First-principles data

| compound | space group | case | theory | calculated VBM–CBM gap [eV] | lab value |
|---|---|---|---|---|---|
| In<sub>3</sub>P<sub>2</sub>As | I-4m2 | - | r2SCANh | 1.10 | - |
| titanium thallium bromide TiTlBr<sub>6</sub> | R-3 | - | r²SCAN | 0.00 | - |
| In<sub>5</sub>N<sub>2</sub>Sb<sub>3</sub> | Imm2 | uniaxially strained by +1.6% along [010], zero transverse strain | LDA | 0.00 | - |
| TiCr2 | Fd-3m | at 8 GPa | WC | 0.00 | - |
| LuOH | R-3m | - | HSE06 | 4.02 | - |
| C<sub>14</sub>H<sub>12</sub>O<sub>8</sub>S<sub>4</sub> | P-1 | +0.5% [001] uniaxial strain | LDA | 0.69 | - |
| ZrSn3Se8 | P-3m1 | +3.38% shear strain between [11-20] and [0001] | r2SCAN+rVV10 | 0.49 | - |
| Sn<sub>3</sub>Mg<sub>4</sub>GeSb<sub>8</sub> | P1 | - | TPSSh | 0.97 | - |
| IrTeBr | C2/m | - | rev-vdW-DF2 | 0.53 | - |
| Mn-Ni compound MnNi<sub>2</sub> | C2/m | uniaxially strained by +2.25% along [010], zero transverse strain | PBEsol | 0.00 | - |
| Se<sub>3</sub>S | C2 | C2 site ordering, fraction of unlike pairs = 0% | HSE06+D3 | 2.41 | - |
| CdHfN2 | P3m1 | - | HSE06 | 2.20 | - |
| Ga<sub>2</sub>STe<sub>2</sub> | Imm2 | under biaxial strain of -1.5% in the (100) plane | r²SCAN | 1.73 | - |
| C<sub>4</sub>H<sub>12</sub>F<sub>4</sub>O<sub>2</sub>Se<sub>2</sub>Sn<sub>2</sub> | P-1 | 4 GPa | PBEsol+D3(BJ) | 3.39 | - |
| platinum(IV) selenide (PtSe<sub>2</sub>) | P6<sub>3</sub>/mmc | - | HSE12 | 0.00 | PtSe2 (1T, P-3m1): band gap 0.62 eV (film, bilayer, scanning tunneling spectroscopy) |
| Cu2Sb-type manganese aluminum germanide | P4/nmm | biaxially strained by -2.25% in the (001) plane, cell otherwise fixed | HISS | 0.00 | unstrained MnAlGe (P4/nmm): band gap 0 eV (metallic, no gap) |
| Zn<sub>2</sub>Hg<sub>4</sub>CdBeTe<sub>8</sub> | Cm | - | HLE17 | 0.47 | - |
| V-Ag compound V<sub>7</sub>Ag | Im-3m | - | BEEF-vdW | 0.00 | - |
| Ni-In-Bi compound Ni<sub>3</sub>In<sub>2</sub>Bi | P6/mmm | P6/mmm site ordering, fraction of unlike pairs = 67% | LDA | 0.00 | - |
| TiGe2 | P6222 | - | LAK | 0.00 | TiGe2 (Fddd): band gap 0 eV (metallic, no gap) |
| In<sub>3</sub>B<sub>2</sub>As<sub>5</sub> | Imm2 | under biaxial strain of -1.5% in the (100) plane | GAM | 0.00 | - |
| tungsten titanium tin selenide WTiSn<sub>2</sub>Se<sub>8</sub> | C2/m | under biaxial strain of +1% in the (001) plane | r²SCAN | 0.00 | - |
| Y-Zn-Ga compound Y<sub>3</sub>ZnGa<sub>2</sub> | I4/mmm | I4/mmm site ordering, fraction of unlike pairs = 67% | MS-B86bl | 0.00 | - |
| yttrium lutetium titanium oxide YLuTi<sub>2</sub>O<sub>7</sub> | C2 | - | LC-ωPBE | 11.09 | - |
| CdCN2 | R-3m | -2.4% biaxial strain in the (0001) plane, other dimensions held | ωB97X | 8.49 | - |
| rubidium praseodymium sulfide RbPrS<sub>2</sub> | R-3m | - | PBEsol+U+SOC | 2.19 | - |
| yttrium chromium silicide YCr<sub>2</sub>Si<sub>2</sub> | I4/mmm | under biaxial strain of +2% in the (001) plane | AM05 | 0.00 | - |
| platinum palladium silicide PtPdSi | Amm2 | +3% [100] uniaxial strain | TPSS | 0.00 | - |
| sodium lead antimonide NaPbSb | P6<sub>3</sub>mc | - | sX-LDA | 0.00 | - |
| monochlorogermane (GeH<sub>3</sub>Cl) | Cmc2<sub>1</sub> | - | HSE06+D3 | 6.15 | - |
| Mg<sub>2</sub>SbAs<sub>3</sub> | Cmc2<sub>1</sub> | 2 GPa | HSE06 | 1.19 | - |
| C6H4ClNO | P21 | at 0.5 GPa | LDA | 0.74 | - |